tetragonal AsFe2Li2P (P4mm, no. 99) (uniaxial strain ∥ [001]: -2.25%, transverse dimensions constant) was studied in DFT (LDA), where its density of states within about 0.2 eV of the Fermi level equals 0.558 states/eV per atom.
Within PET-OMat-S (machine-learned potential), orthorhombic AlCN3Nb3 (Pmm2, no. 25) is found to have a volume of 10.7 Å³/atom.
Within DFT (PBEsol), tetragonal Hf4N3 (I4/mmm, no. 139) (uniaxial strain ε = +0.75% along [001]) is found to have a lattice constant a of 4.479 Å, a lattice constant c of 9.099 Å, a density of 13.75 g/cm³, a mean distance to the nearest neighbour of 2.210 Å, a shortest distance from Hf to its first shell of neighbours of 2.170 Å and a longest distance from Hf to its first shell of neighbours of 2.275 Å.
Within PET-OMat-S (machine-learned potential), trigonal Al2InN3 (P3m1, no. 156) (uniaxial strain ε = +3% along [11-20]) is found to have a volume of 12.5 Å³/atom.
Sc2InN3 (C2/m) was studied in DFT (PBEsol), where its volume equals 11.7 Å³/atom.
rhombohedral ordered Cd0.8Hg0.2Se (R3m, no. 160) was studied in DFT (LDA), where its computed band gap equals 0.00 eV.
Within SevenNet-0 (machine-learned potential), HfTa5C6 (C2/m) (+1.5% shear strain between [010] and [001]) is found to have an energy relative to the unstrained cell of 1.055 meV/atom and a shear stress of 1.968 GPa.
In the lab, CdO3Si (P21/c) shows a volume of 12.62 Å³/atom (293 K, diffraction). monoclinic CdO3Si (C2/m, no. 12) was studied in MACE-MPA-0 (machine-learned potential), where its volume equals 12.4 Å³/atom.
Within DFT (PBE), tetragonal Cu2GaInSe4 (I-42m, no. 121) (uniaxial strain ε = +1.5% along [001]) is found to have an energy relative to the unstrained cell of 0.687 meV/atom and a uniaxial stress, positive in tension of 0.644 GPa.
Within DFT (r2SCAN), Sr2TiSnO6 (I4/m) (at 6 GPa) (remark: doubtful) is found to have a hole mass (harmonic mean over directions) of 1.634 m_e.
Within r²SCAN+rVV10, monoclinic SSeSn2Te2 (Cm, no. 8) (remark: doubtful: it includes the strain energy of another functional's geometry) is found to have a formation energy of -0.12 eV/atom.
rhombohedral GeMg2O6Sn (R3, no. 146) was studied in SevenNet-0 (machine-learned potential), where its bulk modulus equals 149 GPa.
Within SevenNet-l3i5+D3(BJ) (machine-learned potential), rhombohedral ordered AlP0.5Sb0.5 (R3m, no. 160) (+3.6% shear deformation between [1-100] and [11-20]) is found to have an energy relative to the unstrained cell of 2.910 meV/atom and a shear stress of 1.062 GPa.
Within PET-MAD-S 1.6+D3(BJ) (machine-learned potential), trigonal PtS2 (P-3m1, no. 164) ((0001)-plane biaxial strain: +2%, cell clamped out of plane) (remark: doubtful: it relaxed to a cell whose proportions differ from the given one's by over 8%) is found to have an energy relative to the unstrained cell of 10.32 meV/atom and a mean in-plane stress, positive in tension of 4.354 GPa.
rhombohedral AsBiSe2Te (R3m, no. 160) was studied in GLLB-SC (remark: doubtful), where its mean electron effective mass equals 0.14 m_e.
Within PET-MAD-S 1.6+D3(BJ) (machine-learned potential), hexagonal MoS2Se2W (P-6m2, no. 187) is found to have a volume of 19.2 Å³/atom.